Computed values

| Formula | Space group | Case | Functional | Remark | Result | measured |
|---|---|---|---|---|---|---|
| ScAl2CNO | R-3m | -1.5% uniaxial strain along [11-20] | r2SCAN+rVV10 | - | cell volume per atom 11.0 Å³ per atom | - |
| Ba2LaNbO6 | C2/m | +2% strain applied along the [100] axis | PET-MAD-S 1.6 (machine-learned potential) | - | cell volume per atom 16.3 Å³ per atom | unstrained Ba2LaNbO6 (C2/m): volume 15.61 Å³/atom (300 K, diffraction) |
| Ti6Nb2VZn3 | Cmmm | biaxially strained by -2.4% in the (001) plane | GGA-PBEsol | - | N(E) within ~0.4 eV of EF 1.237 states/eV per atom; strain energy 8.750 meV atom⁻¹; average of the two in-plane principal stresses (tension taken as positive) -3.962 GPa | - |
| VCo2Zn | P4/mmm | +4.5% shear deformation between [110] and [001] | WC | - | N(E) within ~0.2 eV of EF 1.220 states/eV per atom; Fermi velocity averaged over the Fermi surface 1.613 10⁵ m/s | - |
| CaIr2Al3 | P4/mmm | - | rev-vdW-DF2 | - | B0 117 GPa | - |
| Sc6Zn2HgAl3 | Cmmm | - | GGA-PBEsol | - | B0 83 GPa | - |
| Hf2WTiSi4 | Pmm2 | at the lattice parameters of Nb2WTiSi4 | r2SCAN+SOC | - | calculated band-gap energy 0.00 eV | - |
| AcCuOTe | P4/nmm | -1% biaxial strain in the (001) plane | GGA-PBEsol | without LO-TO splitting | top zone-centre optical mode 404 cm^-1 | - |
| LiAlI4 | I-4 | - | PET-OMAD-S+D3(BJ) (machine-learned potential) | - | C44 9.85 GPa; Hill-averaged Poisson ratio 0.309; vL (polycrystal) 2.102 km s⁻¹; transverse elastic wave velocity in the polycrystal 1.105 km s⁻¹; Debye temperature (elastic) 113.5 K | - |
| Ba4Zn2As3P | Cm | - | GGA-PBEsol | doubtful | mh* (harmonic average over directions) 0.436 m_0 | - |
| ordered Al1.5Ga0.5SbBi | Fmm2 | -3% strain applied along the [010] axis | HSE06 | - | a 8.851 Å; lattice parameter b 8.576 Å; unit-cell parameter c 12.69 Å; mass density 5.603 g/cm^3; mean nearest-neighbor separation 2.677 Å; minimum first-shell coordination distance d_min of Al 2.660 Å | - |
| Sr2HfO4 | Pbam | biaxially strained by +1.5% in the (001) plane | HSE06 | - | distance from oxygen to the furthest atom in its first coordination sphere 2.163 Å; strain perpendicular to the (001) plane -0.695 % | - |
| NaAuSrSe2 | P2/c | - | GGA-PBEsol | - | cell volume per atom 26.7 Å³ per atom | - |
| K2ScSbTe4 | P2/m | - | r²SCAN | - | cell volume per atom 34.3 Å³ per atom | - |
| LuSc3N4 | P-6m2 | - | WC | doubtful: it includes the strain energy of another functional's geometry | formation energy -1.88 eV per atom | - |
| Sr2BN2Cl | R-3m | - | PET-OMat-S (machine-learned potential) | - | B0 45 GPa | - |